First-principles data

When CdIn₄Sb₄S in R3m is calculated with r2SCAN+D4, the theoretical VBM–CBM gap is 0.00 eV.
We ran r2SCAN on LaAgCdSb₂ in P3m1 (at a pressure of 2 GPa) and found that its theoretical VBM–CBM gap is 0.45 eV.
When SiBr₃ in R3̄ (at a pressure of 4 GPa) is calculated with r2SCAN+D3(BJ), the theoretical VBM–CBM gap is 4.26 eV.
When RhAg₂Zn₄ in I4/mmm is calculated with PBEsol, the theoretical VBM–CBM gap is 0.00 eV.
We ran HSE12 on SnSe in P6₃mc and found that its theoretical VBM–CBM gap is 0.41 eV. In the lab, SnSe (Pnma) shows a band gap of 0.9 eV (approximate).
We ran rev-vdW-DF2 on Rb₂AgRhF₆ in Fm3̄m (lattice fixed to that of Cs₂AgRhF₆) and found that its theoretical VBM–CBM gap is 1.25 eV.
When SnC in Imm2 is calculated with HSE06, the theoretical VBM–CBM gap is 0.00 eV.
When Ni2AgCuIn2 in P3m1 (-3% biaxial strain in the (11-20) plane, other dimensions held) is calculated with HSEsol, the theoretical VBM–CBM gap is 0.00 eV.
When Ta₄Mo₃ in P6/mmm is calculated with HSE06, the theoretical VBM–CBM gap is 0.00 eV.
We ran HSE06 on CaHgO₂ in R3̄m and found that its theoretical VBM–CBM gap is 3.80 eV.
When K2Mg2PSb in P4mm is calculated with M06, the theoretical VBM–CBM gap is 2.57 eV.
When AgAlCl₃Br in P1 (lattice fixed to that of AgGaCl₃Br) is calculated with evGW0@r2SCAN, the theoretical VBM–CBM gap is 6.49 eV.
We ran HSE06 on TaWTi₂C₄ in P3m1 and found that its theoretical VBM–CBM gap is 0.00 eV.
When CsIrTe₂ in P6₃/mmc is calculated with LDA, the theoretical VBM–CBM gap is 0.74 eV.
When NbW₂TiC₄ in Cmm2 is calculated with HSE12s+SOC, the theoretical VBM–CBM gap is 0.00 eV.
When CaBiSbTiO₆ in R3 is calculated with PBEsol+U, the theoretical VBM–CBM gap is 2.24 eV.
We ran r2SCAN+SOC on ZrCuIn in P63mc (on the lattice of ZrAuIn) and found that its theoretical VBM–CBM gap is 0.00 eV.
When CaZn₃O₄ in Pm3̄m is calculated with AM05, the theoretical VBM–CBM gap is 0.89 eV.
We ran HSE06 on Pb3SnS4 in P4/mmm and found that its theoretical VBM–CBM gap is 0.36 eV.
When MgGd₃O in R3̄m is calculated with optB88-vdW+U, the theoretical VBM–CBM gap is 0.00 eV.
We ran HSE06 on In4AlAsBi4 in R3m and found that its theoretical VBM–CBM gap is 0.00 eV.
When B1 CaTe is calculated with LDA, the theoretical VBM–CBM gap is 1.45 eV. As measured, it has an optical gap of 4.1 eV.
We ran PBEsol on fergusonite LuNbO₄ in C2/c and found that its theoretical VBM–CBM gap is 3.55 eV.
We ran BLYP on Li2O in Fm-3m (+4.5% uniaxial strain along [001], other dimensions held) and found that its theoretical VBM–CBM gap is 5.09 eV. Experiment gives unstrained Li2O (Fm-3m) a band gap of 8.0 eV (single crystal).